Simulation summary

Rh(111) under 3% of biaxial tension / PBEsol / work function Φ 5.21 eV
cobalt (Co) (P6<sub>3</sub>/mmc, no. 194), (01-16) surface plane, unreconstructed, vicinal to (0001) / r2SCAN+rVV10 on rescaled PBEsol geometries (remark: not checked against measurements) / work function Φ 4.64 eV; vs expt.: Co (hcp, P63/mmc): work function 4.92 eV (He I UPS)
PdAl (P213), (210) surface, outer planes as cut: Al/Pd/AlPd/AlPd at depths of 0.0/0.1/0.3/1.8 Å / optB88-vdW//rev-vdW-DF2 (remark: not checked against measurements) / work function Φ 4.46 eV
metallic lead (Pb) (Fm-3m, no. 225), (3 3 2) surface plane, unreconstructed, vicinal to (111) / RPBE on rescaled PBEsol geometries (remark: not checked against measurements) / work function Φ 3.59 eV; vs expt.: Pb (Fm-3m): work function 4 eV (photoelectric)
Mo(110) with Ge in a quarter of its top layer / r2SCAN+rVV10 (remark: the added element's arrangement is assumed) / work function Φ 4.54 eV
rhodium silicide (RhSi) (Pnma, no. 62), (1 0 0) surface plane, outer planes as cut: Rh2/Si/Si/Rh2 at depths of 0.0/1.0/1.8/2.8 Å, axes: 5.6 × 3.1 × 6.4 Å / rev-vdW-DF2 (remark: not checked against measurements) / work function Φ 4.78 eV
CuAl (C2/m), (201) surface, outer planes as cut: Cu2/Cu/AlCu/Al at depths of 0.0/0.1/0.7/0.8 Å, axes: 12.1 × 4.1 × 6.9 Å / rev-vdW-DF2 (remark: not checked against measurements) / work function Φ 4.75 eV
ruthenium aluminide (RuAl) (Pm-3m, no. 221), (4 3 0) surface plane, unreconstructed, vicinal to (110), lowest-energy edge termination in PBEsol at midway chemical potentials, whose least coordinated atom is Al with 8 neighbours, with 0.5 more Al atoms per period than the crystal and its terraces would have / r2SCAN+rVV10 on rescaled PBEsol geometries (remark: not checked against measurements) / work function Φ 4.66 eV
VAl3 (I4/mmm), (213) surface, outer planes as cut: V/Al/Al/Al at depths of 0.0/0.4/0.7/1.1 Å, axes: 3.8 × 3.8 × 8.3 Å / rev-vdW-DF2 (remark: not checked against measurements) / work function Φ 4.22 eV
WAl5 (P6322), (10-10) surface, outer planes as cut: Al3W/Al4/Al3W/Al2 at depths of 0.0/1.4/2.9/4.2 Å / optB88-vdW//rev-vdW-DF2 (remark: not checked against measurements) / work function Φ 4.29 eV
W(110) with Si in a quarter of its top layer / RPBE (remark: the added element's arrangement is assumed) / work function Φ 4.53 eV
nickel monoaluminide (NiAl) (Pm-3m, no. 221), (3 -1 1) surface plane, unreconstructed, vicinal to Al-ended (100), second lowest-energy edge termination in PBEsol at midway chemical potentials, whose least coordinated atom is Al with 6 neighbours, stoichiometric / r2SCAN+rVV10 on rescaled PBEsol geometries (remark: not checked against measurements) / work function Φ 3.93 eV